Simulation summary

1. tetragonal Sc3InN4 (scandium indium nitride) in I4/mmm, tetragonal, (100) slab, 11.3 Å film: HSE03 theoretical direct band gap 2.090 eV
2. rhombohedral InGaS2 (indium gallium sulfide) in R3m, rhombohedral, 2D sheet, 3 layers: PBE+D3(BJ) theoretical direct band gap 1.111 eV
3. gamma-P3N5: HSE06 theoretical direct band gap 4.853 eV
4. monoclinic BiSbSeTe2 in C2/m, monoclinic, 2D sheet, 2 layers: r2SCAN+rVV10 theoretical direct band gap 0.636 eV
5. SnSi2 in Imm2, (010) surface, 18.4 Å film, hydrogen-capped: HSE06@PBE theoretical direct band gap 1.042 eV
6. hexagonal Tl3Br2I in P-6m2, hexagonal, (11-20) slab, 9.1 Å film: HSE03 theoretical direct band gap 2.861 eV
7. monoclinic LiPO2H2 in C2/m, monoclinic, 2D sheet, 1 layer: LDA theoretical direct band gap 5.214 eV
8. wurtzite MgO, (10-10) slab, 5.7 Å film: HSE06 theoretical direct band gap 4.510 eV; vs lab value: bulk MgO (magnesia, Fm-3m): band gap 7.8 eV
9. orthorhombic Al2ZnP2I2 in Fmm2, orthorhombic: PBE+D3(BJ) theoretical direct band gap 1.360 eV
10. GaBP2 in P3m1, (11-20) surface, 3.5 Å film: PBEsol theoretical direct band gap 1.270 eV
11. hexagonal ZnTe in P63mc, hexagonal, (10-10) slab, 7.5 Å film: PBE0@PBE theoretical direct band gap 3.256 eV; vs lab value: ZnTe (P63mc): band gap 2.3 eV (nanostructure, micro-photoluminescence of single nanowires at room temperature)
12. trigonal CaCd2As2 (calcium cadmium arsenide) in P-3m1, trigonal, (11-20) slab, 6.6 Å film: HSE06 theoretical direct band gap 0.826 eV
13. tetragonal MgHg2S2Se in I-4m2, tetragonal, (100) slab, 8.4 Å film: GLLB-SC theoretical direct band gap 2.083 eV
14. monoclinic YSc5N6 (yttrium scandium nitride) in C2/m, monoclinic, (100) slab, 20.6 Å film: r2SCAN theoretical direct band gap 0.241 eV
15. rhombohedral In2Ga2AlP5 (indium gallium aluminum phosphide) in R3m, rhombohedral: r2SCAN theoretical direct band gap 1.266 eV
16. W2Te3S in Cm, sheet, 2 layers: r2SCAN+rVV10 theoretical direct band gap 1.141 eV